DFT results

* Zn4SbPI2 (I-4): HSEsol volume per atom 27.7 Å³ per atom
* KClF4 (I4/mcm): r2SCAN+rVV10 volume per atom 16.1 Å³ per atom
* orthorhombic Li₂Fe₃O₄(AsO₄) (Imm2): r2SCAN+U volume per atom 10.1 Å³ per atom
* tetragonal Be₂AlF₇ (P-4m2): r²SCAN volume per atom 11.5 Å³ per atom
* tetragonal La₂CoO₄ (I4/mmm): PBE+U volume per atom 14.8 Å³ per atom [experiment: La2CoO4 (Cmce): volume 13.50 Å³/atom (diffraction)]
* monoclinic CuCoF₆ (P2₁/c): r2SCAN+U volume per atom 11.5 Å³ per atom
* TlAl2PS6 (I4/mcm): r2SCAN+rVV10 volume per atom 26.9 Å³ per atom
* HgIBr (Cmc21): r2SCAN+rVV10 volume per atom 35.7 Å³ per atom
* cubic LaRhTe (F-43m): r²SCAN volume per atom 25.6 Å³ per atom
* LiZr2Tc (P4/mmm): r²SCAN volume per atom 18.9 Å³ per atom
* orthorhombic iron oxybromide (FeOBr) (Pmmn): r²SCAN volume per atom 18.5 Å³ per atom
* trigonal Al₄O₃(BO₃)₂ (P-3c1): r²SCAN volume per atom 8.9 Å³ per atom [experiment: Al4O3(BO3)2 (C2/m): volume 10.30 Å³/atom (293 K, diffraction)]
* orthorhombic KGe₃As₃ (Pnma): r2SCAN+rVV10 volume per atom 25.3 Å³ per atom
* triclinic BiCoF₆ (P-1): r2SCAN+U volume per atom 14.7 Å³ per atom
* tetragonal VMoBr₆ (P4₂/m): r²SCAN volume per atom 31.9 Å³ per atom
* Co8Ni3Cu3 (P4/mmm): r²SCAN volume per atom 10.9 Å³ per atom
* rhombohedral calcium hexafluorotitanate (CaTiF₆) (R-3): r²SCAN volume per atom 17.0 Å³ per atom [experiment: CaTiF6 (R-3m): volume 16.99 Å³/atom (diffraction)]
* rhombohedral Mn₂Ni₃RuGa₂ (R3m): r²SCAN volume per atom 12.5 Å³ per atom
* orthorhombic mercury selenide (HgSe) (Cmcm): optB86b-vdW volume per atom 29.3 Å³ per atom [experiment: HgSe (F-43m): volume 28.07 Å³/atom (diffraction)]
* cubic NaCaFeH₆ (F-43m): r²SCAN volume per atom 9.7 Å³ per atom
* orthorhombic HgZn₂F₆ (Pmn2₁): r²SCAN volume per atom 12.9 Å³ per atom
* rhombohedral NaPd₄P₂ (R-3m): r2SCAN+rVV10 volume per atom 16.4 Å³ per atom
* cubic AgPb₃ (Pm-3m): r²SCAN volume per atom 27.6 Å³ per atom
* monoclinic NbTe2 (C2/m): r2SCAN+rVV10 volume per atom 26.6 Å³ per atom [experiment: volume 26.20 Å³/atom (diffraction)]